Computed values

We ran hybrid DFT (HSE06) on the (11-20) AlIn2P3 surface (space group P3m1, no. 156) (t_film = 4.1 Å) and found that its theoretical band gap is 2.71 eV.
We ran RPBE on a slab cut parallel to the (11-20) plane of AgCo (~8 Å thick) and found that its theoretical band gap is 0.00 eV.
When the (100) Ca4AsSbO surface (space group I4mm, no. 107) (t_film = 4.6 Å) is calculated with DFT (PBE), the theoretical band gap is 1.16 eV.
When Ge2STe (space group Cm) is calculated with hybrid DFT (HSE06), the theoretical band gap is 1.04 eV.
We ran HSE06@PBE on BiY2SbO7 (space group Imma, no. 74) and found that its theoretical band gap is 3.88 eV.
We ran SCAN on In2GaAlP3Sb (space group Pmm2) and found that its theoretical band gap is 0.47 eV.
We ran hybrid DFT (HSE06) on a (11-20) film of ScInN2 (about 7 Å thick) and found that its theoretical band gap is 2.34 eV.
When the (101) surface of LaBiOSe2 (space group P4/nmm) (7.9 Å film) is calculated with HSE06@PBE, the theoretical band gap is 0.83 eV.
When HfGeSn4N8 (space group Pm, no. 6) is calculated with AM05, the theoretical band gap is 0.52 eV.
We ran DFT (PBEsol) on the (001) fcc lanthanum surface (t_film = 15.4 Å) and found that its theoretical band gap is 0.00 eV. In the lab, bulk La (fcc, Fm-3m) shows a band gap of 0 eV (a metal, no gap).
When GaInPAs (space group P3m1, no. 156) is calculated with HSEsol, the theoretical band gap is 1.09 eV.
When a sheet of Pb2Sn2SeS3 is calculated with PW91, the theoretical band gap is 1.34 eV.
When a sheet of BN (space group P-6m2) (3 layers) is calculated with HSE06@PBE, the theoretical band gap is 5.73 eV. In experiments on BN (P-6m2), the optical gap is 6.15 eV (nanostructure, 1 layer, 4 K, deep-UV reflectance contrast).
We ran DFT (PBE) on the (11-20) Ga4InSb5 surface (space group R3m, no. 160) (t_film = 4.5 Å) and found that its theoretical band gap is 0.96 eV.
When Ga2AlIn3P3As3 (space group P31m, no. 157) is calculated with DFT (r2SCAN), the theoretical band gap is 0.67 eV.
We ran DFT (PBE) on the (100) surface of Ga6P3Sb2As (space group C2) (6.1 Å film) and found that its theoretical band gap is 0.54 eV.